DFT results

We ran DFT (LDA) on CoGeSi (space group F4̄3m) and found that its V/N is 13.2 Å^3/atom.

When Sc₃BiS₂Te₄ (space group R3m) is calculated with HISS, the calculated E_g^dir is 1.996 eV.

When AuInAg (space group Ima2) is calculated with rMGGAC, the DOS within ~0.2 eV of E_F is 0.252 states/eV per atom.

When delafossite CuYO₂ (space group R3̄m) is calculated with mBJ, the median photon energy hν for optical transitions is 7.066 eV.

When ScTlF₆ (space group R3̄) (+2.4% uniaxial strain along [0001]) is calculated with DFT (r2SCAN) (remark: without LO-TO splitting), the ω_max(Γ) is 576 cm^-1.

When La₂O₂Se (space group I4/mmm) (-1% biaxial strain in the (001) plane) is calculated with DFT-PBEsol, the lowest zone-center optical phonon frequency (negative if imaginary) is 82.33 cm^-1, the κ_l,avg (300 K) is 10.72 W/mK, the basal-plane (⊥ c) lattice thermal conductivity at T = 300 K is 13.34 W/mK, the c-axis phonon thermal conductivity κ_ph at T = 300 K is 5.494 W/mK and the isotopically pure lattice thermal conductivity κ_pure at 300 K, averaged over x, y and z is 10.94 W/mK.

When MnTe (space group Cmc2₁) is calculated with hybrid DFT (HSE06), the V/N is 32.5 Å^3/atom. Experimentally, MnTe (P63/mmc) has a volume of 25.20 Å³/atom (diffraction).

When La₂SrS₂H₄ (space group I4/mmm) is calculated with r2SCAN+D3(BJ)-ATM, the hole conductivity effective mass (directional harmonic mean) is 0.496 m_e.

We ran r2SCAN+D3(BJ) on GaTlO₂Cl₂ (space group C2/c) (remark: doubtful) and found that its hole conductivity effective mass (directional harmonic mean) is 1.875 m_e.

We ran hybrid DFT (HSE06) on CdLi₂F₆ (space group Fm3̄m) (remark: doubtful: a missing or small moment may come from starting with too little spin, or none) and found that its calculated VBM–CBM gap is 0.00 eV.

We ran hybrid DFT (HSE06) on TiHf₂C₂ (space group R3̄m) (remark: without LO-TO splitting) and found that its ω_max(Γ) is 635 cm^-1.

When InB₄PSbAs₃ (space group P1) is calculated with optB86b-vdW, the hole conductivity effective mass (directional harmonic mean) is 0.237 m_e.

When Al₃AgBa (space group I4mm) is calculated with DFT (r2SCAN), the formation energy per atom is -0.27 eV/atom.

When Cs2CaCd2S4 (space group C2/m) (+2.4% uniaxial strain along [100]) is calculated with DFT-PBEsol, the calculated E_g^dir is 1.961 eV.

When W₇Ge (space group Pm3̄) is calculated with DFT (r2SCAN), the formation energy per atom is 0.18 eV/atom.

We ran r2SCAN+D3(BJ) on Sn3GeS2Se6 (space group P3m1) (+1.6% biaxial strain in the (0001) plane, other dimensions held) and found that its calculated VBM–CBM gap is 0.41 eV.

When MgSrC₂O₆ (space group R3̄) is calculated with MACE-MPA-0 (machine-learned potential), the lowest zone-center optical phonon frequency (negative if imaginary) is 97.93 cm^-1.

When Tl₄O₄Cl₂IBr (space group Fmm2) is calculated with rVV10, the bulk modulus K is 32 GPa.

When PtAgNaF₆ (space group P312) is calculated with r2SCAN+D3(BJ)-ATM (remark: doubtful: it includes the strain energy of another functional's geometry), the formation energy per atom is -1.84 eV/atom.

We ran BEEF-vdW on SrCu2 (space group P6/mmm) and found that its bulk modulus K is 40 GPa.

We ran PET-MAD-S 1.6 (machine-learned potential) on Hf2ZrVN4 (space group P-6m2) and found that its elastic stiffness coefficient c44 is 148.0 GPa, its Poisson's ratio (Voigt–Reuss–Hill average) is 0.221, its longitudinal wave velocity of the polycrystalline aggregate is 6.788 km/s, its S-wave velocity of the polycrystalline material is 4.062 km/s and its elastic Debye temperature θ_D is 604.0 K.

When ZnHg₂CdS₄ (space group Cm) is calculated with DFT (r2SCAN), the CBM effective mass is 0.09 m_e.

When CuIr (space group Pm3̄m) is calculated with PBEsol+DMFT, the calculated VBM–CBM gap is 0.00 eV.

We ran vdW-DF-cx on Zn₂Mg₃Se₅ (space group I4̄m2) and found that its calculated E_g^dir is 1.881 eV.

When PtNi (space group P4/mmm) (on the lattice of RuPt) is calculated with DFT (r2SCAN) (remark: without LO-TO splitting), the ω_max(Γ) is 163 cm^-1.

We ran hybrid DFT (HSE06) on CdCa₂TeO₆ (space group R3) and found that its calculated E_g^dir is 3.886 eV. In the lab, CdCa2TeO6 (P21/c) shows a band gap of 3.9 eV (powder, diffuse reflectance).

When ThSrF₆ (space group Fm3̄m) is calculated with r2SCAN+D3(BJ), the formation energy per atom is -4.25 eV/atom.

When InAlZn₄Sr₂Si₂ (space group C2) is calculated with DFT-PBEsol (remark: without LO-TO splitting), the ω_max(Γ) is 337 cm^-1.

When TaTiBa₂O₆ (space group P4/mmm) (on the lattice of Ba2ZrTaO6) is calculated with hybrid DFT (HSE06), the calculated VBM–CBM gap is 0.00 eV.

We ran hybrid DFT (HSE06) on HfPd6Zn (space group P4/mmm) (remark: without LO-TO splitting) and found that its ω_max(Γ) is 203 cm^-1.

When NbLi₂PO₆ (space group R3̄) is calculated with DFT (r2SCAN), the calculated E_g^dir is 3.729 eV.

When Al₂CuZr (space group P4/mmm) is calculated with PET-MAD-S 1.6 (machine-learned potential), the V/N is 16.0 Å^3/atom.